First-principles data

At the r²SCAN+rVV10 level, K2ThI6 (P-31m) shows a D_calc of 4.10 g/cc, an energy relative to the most stable decomposition products of 37 meV/atom and an energy of cohesion of 3.38 eV per atom.

According to HSE06, LaBi2O4Br (P4/mmm) has a theoretical direct gap Eg^dir of 2.80 eV.

At the r²SCAN+rVV10 level, Pd2Se3S (P2_1) shows a V/N of 21.2 Å^3/atom.

According to r2SCAN, aluminium triazide (R32) has an ion-clamped dielectric constant (r²SCAN) of 2.83.

At the r2SCAN level, FeCo2Be (P4/mmm) shows a formation energy of -0.17 eV per atom.

According to HSE06, Mg2BN2Cl (C2/c) has a theoretical band-gap energy of 4.75 eV.

At the PBE level, caesium silver indium chloride double perovskite shows a formation energy of -1.43 eV per atom.

At the r2SCAN level, eta-MgZn2 shows a theoretical band-gap energy of 0.00 eV. When it is measured, the band gap is 0 eV (metallic, no gap).

At the HSE06 level, NaYCdO3 (C2/m) shows a theoretical band-gap energy of 3.70 eV.

At the r2SCAN level, SrIr2Sb2 (I4/mmm) shows a formation energy of -0.50 eV per atom.

At the r2SCAN level, sperrylite (platinum diarsenide) shows a D_calc of 10.56 g/cc, an energy relative to the most stable decomposition products of -328 meV/atom and an energy of cohesion of 4.40 eV per atom. As measured, it has a density of 10.778 g/cm³ (pyrite, 298 K, X-ray diffraction).

At the r2SCAN level, stannite CZGeSe (I-42m) shows a V/N of 21.8 Å^3/atom. In experiments on it, the volume is 21.73 Å³/atom (diffraction).

At the r2SCAN level, Nb3Cu2Ga4 (R-3m) (NSP calculation) shows a V/N of 14.7 Å^3/atom.

According to HSE06, BaIBr (Pnma) has a theoretical band-gap energy of 4.50 eV. Measurements on BaIBr (Pnma) find an optical gap of 5.35 eV (exciton peak in VUV luminescence excitation spectrum).

According to r2SCAN, V6S5Cl2 (Cm) has a D_calc of 3.97 g/cc, an energy relative to the most stable decomposition products of 5 meV/atom and an energy of cohesion of 4.90 eV per atom.

At the HSE06 level, Rb2Sn2IF5 (Cm) shows a net magnetization of 0.00 Bohr magnetons per atom.

At the r2SCAN level, ScPtGa4 (Cmcm) shows a net magnetization of 0.00 Bohr magnetons per atom.

At the r2SCAN level, Zr3TaC2N2 (R-3m) shows a V/N of 12.0 Å^3/atom.

At the PBE level, lithium zinc antimonide (F-43m) shows a theoretical direct gap Eg^dir of 0.57 eV.

According to PBE, thallium iodate (R3m) has a net magnetization of 0.00 Bohr magnetons per atom.

According to r²SCAN+rVV10, FeCr2Se4 (C2/m) has a theoretical band-gap energy of 0.39 eV.

At the r2SCAN level, Nb5Ge3B (P6_3/mcm) shows a D_calc of 8.33 g/cc, an energy relative to the most stable decomposition products of -9 meV/atom, an energy of cohesion of 6.19 eV per atom and a N(EF) of 0.49 per eV per atom.

According to r2SCAN, ThMn2GaGe (P4/nmm) has a formation energy of -0.52 eV per atom.

According to a fit to the RPA's screening (on r²SCAN's bands), KTl3Cl4 (P4/mmm) has a screening wavenumber of 1.23 Å⁻¹.

According to the Bethe-Salpeter equation (on r²SCAN's bands), diboron trioxide (I-42d) has a S1 exciton binding energy (BSE) of 3.177 eV, an energy offset ΔE of the lowest optically bright exciton from the lowest singlet state of 560 meV, a splitting between the lowest singlet and the first non-dark singlet of 11 meV, a total oscillator strength f_tot of the first bright exciton of 3.21 per nm³, a f_osc (first bright exciton, optimal polarization) of 4.8 per nm³ and a singlet–triplet energy gap ΔEST of 287.9 meV.

At the r²SCAN+U+rVV10 level, Fe3OCl6 (Amm2) (remark: the magnetic order is undecided) shows a net magnetization of 0.40 Bohr magnetons per atom.

At the r2SCAN level, VCoB (Cmcm) shows a D_calc of 6.91 g/cc, an energy of cohesion of 5.73 eV per atom and a N(EF) of 0.624 per eV per atom.

At the r²SCAN+U level, Cs3NiO2(O2)2 (P-1) shows a formation energy of -1.09 eV per atom.

According to PBE with spin-orbit coupling, by independent particles and with the shift to HSE06's gap, at long wavelengths, Mg3Be2Te5 (Cmc21) (gap: HSE06, wavelength: 589, thickness: 500) has a static refractive index (independent-particle approximation with spin-orbit coupling) of 2.48 and a static-limit birefringence Δn(0) at the independent-particle level (SOC included) of 0.016.

At the r2SCAN level, Mn2Co4SbAs (R-3m) shows a D_calc of 8.96 g/cc, an energy relative to the most stable decomposition products of 44 meV/atom, an energy of cohesion of 4.01 eV per atom and a N(EF) of 0.23 per eV per atom.

At the r²SCAN+D4 level, P8S19 (P1) shows a theoretical direct gap Eg^dir of 2.71 eV.

At the r2SCAN level, CeBeN2 (I-42d) shows a formation energy of -1.08 eV per atom.